Task: estimate the PBE result for niccolite (NiAs) ((0001)-plane biaxial strain: -0.8%).
Answer: lattice constant a 3.618 Å, lattice constant c 5.085 Å, density 7.697 g/cm³, mean distance to the nearest neighbour 2.445 Å, shortest distance from Ni to its first shell of neighbours 2.445 Å and longest distance from Ni to its first shell of neighbours 2.543 Å
When unstrained NiAs (NiAs type, P63/mmc) is measured, a = 3.62, c = 5.04 Å. When unstrained NiAs (nickeline, P63/mmc) is measured, the density is 7.784 g/cm³.

Q: What does MACE-MPA-0 (machine-learned potential) give for TaNb2CN2 (P3m1)?
A: The bulk modulus is 339 GPa.

Q: What does MACE-MPA-0 (machine-learned potential) give for Ti<sub>2</sub>PdAu (Pmm2, orthorhombic)?
A: The volume is 16 Å³/atom.

Q: What does PBE+D3(BJ) give for In<sub>2</sub>GaAlP<sub>2</sub>As<sub>2</sub> (Cm, monoclinic) (remark: doubtful: it includes the strain energy of another functional's geometry)?
A: The formation energy is -0.3 eV/atom.

Task: estimate the PBE result for MgCdSn<sub>2</sub>Se<sub>4</sub> (Cmmm, orthorhombic) (-0.8% [001] uniaxial strain).
Answer: density of states within about 0.2 eV of the Fermi level 0.152 states/eV per atom, energy relative to the unstrained cell 0.315 meV/atom and uniaxial stress, positive in tension -0.467 GPa

Task: estimate the PBEsol result for LaMnCoGe<sub>2</sub> (I-4m2, tetragonal) (remark: not the ground state).
Answer: density of states within about 0.2 eV of the Fermi level 0.862 states/eV per atom, spin polarisation near the Fermi level -19.20 % and largest spin moment on one atom 2.564 μB

Q: What does MACE-MPA-0 (machine-learned potential) give for VMnFe<sub>4</sub> (P-6m2, hexagonal)?
A: The bulk modulus is 122 GPa.

Q: What does PBE give for Hg6S5Se (P3m1) (remark: doubtful: it includes the strain energy of another functional's geometry)?
A: The formation energy is -0.3 eV/atom.

Task: estimate the PBEsol result for a sheet of TiVSnS6 (+2% biaxial strain in its plane).
Answer: work function 5.9 eV

Task: estimate the PBE result for ScTaVCo (P4mm, tetragonal) (same cell size and shape as ScTaMnCo).
Answer: mean distance to the nearest neighbour 2.640 Å and mean distance from the V site to its 14 nearest neighbours 2.880 Å

Q: What does PBEsol give for hcp Mg (P63/mmc)?
A: The lowest optical phonon at the zone centre (negative if imaginary) is 126.4 cm⁻¹.

Q: What does PW91+SOC give for WC-type VN (P-6m2) (remark: doubtful)?
A: The density of states within about 0.2 eV of the Fermi level is 0.157 states/eV per atom.

Task: estimate the PBEsol result for zinc-blende ScN.
Answer: mean electronic relative permittivity 6.707, long-wavelength refractive index (mean over directions) 2.590 and birefringence (extraordinary less ordinary index) 0.000
In the lab, ScN (Fm-3m) shows an electronic permittivity of 8.3 (film, spectroscopic ellipsometry) and a refractive index of 2.46.

Task: estimate the LDA result for CrNO<sub>4</sub> (Cmcm, orthorhombic).
Answer: density of states within about 0.4 eV of the Fermi level 0.355 states/eV per atom, spin polarisation near the Fermi level 65.61 % and largest spin moment on one atom 0.955 μB

Task: estimate the PBEsol result for Hf<sub>3</sub>Ge<sub>2</sub> (P4/mbm, tetragonal).
Answer: volume 18 Å³/atom

Task: estimate the PET-OMat-S (machine-learned potential) result for RuCoNiAl<sub>6</sub> (P-3m1, trigonal).
Answer: volume 16 Å³/atom

Task: estimate the PBE result for GaInAsBi (R3m, rhombohedral) (remark: doubtful).
Answer: elastic constant C44 19.31 GPa, Poisson's ratio (Hill average) 0.290, longitudinal speed of sound in a polycrystal 3.347 km/s, transverse speed of sound in a polycrystal 1.822 km/s and elastic Debye temperature 191.9 K

Task: estimate the PBEsol result for Ti4CN3 (R-3m) (+1.5% biaxial strain in the (0001) plane, other dimensions held).
Answer: density of states within about 0.2 eV of the Fermi level 0.379 states/eV per atom, energy relative to the unstrained cell 8.815 meV/atom and mean in-plane stress, positive in tension 9.867 GPa

Q: What does r2SCAN give for Mn<sub>3</sub>AlSi (Pm-3m, cubic) (external pressure of 10 GPa)?
A: The density of states within about 0.2 eV of the Fermi level is 0.469 states/eV per atom, the spin polarisation near the Fermi level is -44.40 % and the largest spin moment on one atom is 3.290 μB.

Q: What does PBEsol give for cubic perovskite CsMgF<sub>3</sub> (remark: without LO-TO splitting)?
A: The highest zone-center phonon is 305 cm-1.

Q: What does r2SCAN give for Zn<sub>2</sub>SSe (Pmn2<sub>1</sub>, orthorhombic) ((010)-plane biaxial strain: +0.8%)?
A: The longest distance from Zn to its first shell of neighbours is 2.455 Å and the strain normal to the (010) plane is -0.633 %.

Task: estimate the optB88-vdW result for ScTaCl8 (P2) (+1% biaxial strain in the (001) plane).
Answer: energy relative to the unstrained cell 0.712 meV/atom and mean in-plane stress, positive in tension 0.411 GPa

Task: estimate the revTPSS result for W<sub>2</sub>IrNi (Pmmm, orthorhombic).
Answer: calculated band gap 0.0 eV

Q: What does PET-OMat-S (machine-learned potential) give for InH<sub>2</sub>F (P4/mmm, tetragonal) (+1.5% [001] uniaxial strain)?
A: The volume is 16 Å³/atom.